DFT results

| Crystal | Symmetry | System | Method | Remark | E_f [eV atom⁻¹] | lab value |
|---|---|---|---|---|---|---|
| SnSb2Te4 | R-3m | sheet, 1 layer | LDA | doubtful: it includes the strain energy of another functional's geometry | -0.11 | - |
| chalcostibite CuSbS2 | - | - | GGA-PBEsol | - | -0.30 | formation enthalpy -126.9 kJ/mol (powder, 298 K, EMF with a Cu+ solid electrolyte) |
| SiGe3N4O2 | P1, No. 1 | - | GGA-PBE | - | -0.74 | - |
| Ti3SSe5 | - | sheet | r²SCAN | - | -1.19 | - |
| TaW3Mo | Fmm2 | - | GGA-PBEsol | - | -0.05 | - |
| Sb4Se3Te3 | C2/m, No. 12 | - | MACE-MPA-0 (machine-learned potential) | - | -0.20 | - |
| Bi3SbSe3Te3 | Pm, No. 6 | - | LDA | doubtful: it includes the strain energy of another functional's geometry | -0.27 | - |
| Ti2S3Se | Cm | - | PET-OMAD-S (machine-learned potential) | doubtful: it includes the strain energy of another functional's geometry | -1.17 | - |